Simulation summary

crystal, space group, system, method, calculated band gap [eV], expt.
HfZrSe₄, -, isolated sheet, DFT (LDA), 0.25, -
Si₃Ge₅, "Pmm2, No. 25", -, DFT-PBEsol, 0.26, -
2H-tin(IV) sulfide, -, -3.6% axial strain along [1-100] at fixed cross-section, DFT (LDA), 0.90, "unstrained SnS2 (P-3m1): band gap 2.29 eV (300 K, piezoreflectance)"
quartz (silicon dioxide), "P3₁21, No. 152", "biaxial ε∥ = -3%, (0001) plane", DFT-PBE, 5.96, "unstrained SiO2 (hexagonal, P3121): band gap 8.9 eV (direct)"
ZrPtS₄, "C2/m, No. 12", under uniaxial strain of -0.8% in the [001] direction, SCAN, 0.69, -
Cu₃Sn, "Pmmn, No. 59", under an applied pressure of 9 GPa, DFT (LDA), 0.00, "Cu3Sn (Cmcm) at ambient pressure: band gap 0 eV (metallic, no gap)"
Li₄Na₂HgPb, "P4/mmm, No. 123", "biaxial ε∥ = +1.6%, (001) plane", DFT-PBEsol, 0.00, -
Cd2Al3InSe8, C2, -, mBJ, 2.67, -
Nb₃V₂CN₄, "Amm2, No. 38", "biaxial ε∥ = +3%, (010) plane", DFT-PBE, 0.00, -
Na₃V₆N₁₁, "P4bm, No. 100", -, r2SCAN+rVV10, 1.03, -
Al₃NPAs, "P3m1, No. 156", "biaxial ε∥ = -1%, (0001) plane", DFT-PBEsol, 0.00, -
La₄Y₂O₉, "C2/m, No. 12", "+1.6% biaxial strain in (001), no Poisson relaxation", DFT (LDA), 3.74, -
SnO2, P6222, -, r2SCAN+rVV10, 2.41, "SnO2 (tetragonal, P42/mnm): band gap 3.6 eV"
monoclinic ZrO2, P21/c, -1.6% biaxial strain in the (100) plane, DFT-PBE, 3.61, unstrained ZrO2 (P21/c): band gap 5.5 eV
B1 lithium chloride, -, under an applied pressure of 6 GPa, DFT-HSE06, 8.61, LiCl (Fm-3m) at ambient pressure: optical gap 8.6 eV (lowest absorption peak)
wurtzite zinc sulphide, "P6₃mc, No. 186", -, PBEsol+D3, 2.28, "band gap 3.91 eV (2H, 2 K, gap at Gamma)"
Pb₃HfTi₂O₉, "P4/mmm, No. 123", -, DFT-r2SCAN, 1.95, -
Sr₂ZnN₂, "I4/mmm, No. 139", -, DFT-HSE06, 1.71, -
ZnAl₂ZrN₄, "Pm, No. 6", -, DFT-PBE, 2.47, -
Mg₃N₂O₈, "P2₁/c, No. 14", under uniaxial strain of -2% in the [001] direction, PBE0@PBE, 7.98, -
rock-salt lithium hydride, -, "biaxial ε∥ = -2%, (111) plane", GW (G0W0 from PBE), 4.80, -
zinc(II) selenide, -, -, HSE06@PBE, 2.38, "band gap 2.71 eV (zincblende, 300 K)"
ZnTe, P63mc, started as P63mc (form 1), RPBE, 1.48, "ZnTe (zinc blende, F-43m): band gap 2.25 eV"
Ga₂TeSe, "P-6m2, No. 187", under an applied pressure of 3 GPa, PBE0@PBE, 1.47, "GaTe0.5Se0.5 (alloy, monoclinic, C2/m): band gap 1.8 eV (nanostructure, photoluminescence)"